At the PBEsol level, monoclinic AlCo$_{4}$Ru$_{3}$ in #8 shows a density ρ of 9.935 g/cm3, a mean nearest-neighbor separation of 2.441 angstrom, a unit-cell edge length a of 8.812 angstrom, a cell length b of 2.667 angstrom, a c lattice constant of 8.484 angstrom and a conventional unit-cell parameter β of 108.4 °.
According to AM05, α-CTa$_{2}$ has a DOS within ~0.2 eV of E$_{F}$ of 0.245 states/eV per atom.
According to PBEsol, Rb2AgCrI6 in P-3m1 (spins alternating (10-11) planes) has a largest on-site spin moment of 2.998 Bohr magnetons and an E − E(FM start) of -6.85 meV per Cr atom.
At the PBEsol level, SrO2 in Pnma (+1.6% biaxial strain in the (001) plane) shows a cell volume per atom of 17.2 Å³/atom. As measured, unstrained SrO2 (I4/mmm) has a volume of 13.76 Å³/atom (diffraction).
According to HSE06+D3, monoclinic C$_{2}$H$_{4}$O$_{2}$SSe in #7 has a cell volume per atom of 11.9 Å³/atom. In experiments on C2H4O2SSe (Pc), the volume is 11.87 Å³/atom (173 K, diffraction).
At the HSE06 level, Nb3W2 in C2/m shows a cell volume per atom of 16.9 Å³/atom.
According to r2SCAN, monoclinic O$_{6}$Ta$_{2}$Zn in #5 (remark: doubtful) has a hole eff. mass (directional harmonic avg.) of 1.984 mₑ.
At the HSEsol level, Y2Co5Sb2 in P4/mmm shows a calculated bandgap of 0.00 eV.
At the HSE06 level, tetragonal Ba$_{2}$FeO$_{6}$Sc in #123 (spin-parallel state) shows a total magnetic moment per atom of 0.35 μ_B/atom.
According to PBEsol, cubic B$_{12}$Ta in #225 has a calculated bandgap of 0.00 eV.
According to HSE06, rhombohedral Li$_{2}$NaRh$_{3}$S$_{6}$ in #148 has a ΔH$_{f}$ of -1.00 eV/atom.
At the PBEsol+U+SOC level, tetragonal Cu$_{2}$GePSc in #107 (lattice fixed to that of YCu$_{2}$GeP) shows a DOS within ~0.2 eV of E$_{F}$ of 0.497 states/eV per atom.
According to MACE-MPA-0 (machine-learned potential), orthorhombic Fe$_{2}$Ni in #71 ((010) biaxial strain, ε = +1%) has a cell volume per atom of 11.6 Å³/atom.
At the LDA level, As2FeU in P4/nmm (+2% uniaxial strain along [100]) shows a total magnetic moment per atom of 0.00 μ_B/atom.
According to PBEsol, monoclinic AlFeNa$_{2}$O$_{4}$ in #10 has a cell volume per atom of 10.0 Å³/atom.
According to PBEsol, tetragonal Fe$_{2}$GeMn$_{4}$Si in #115 (remark: doubtful) has a ΔH$_{f}$ of -0.32 eV/atom.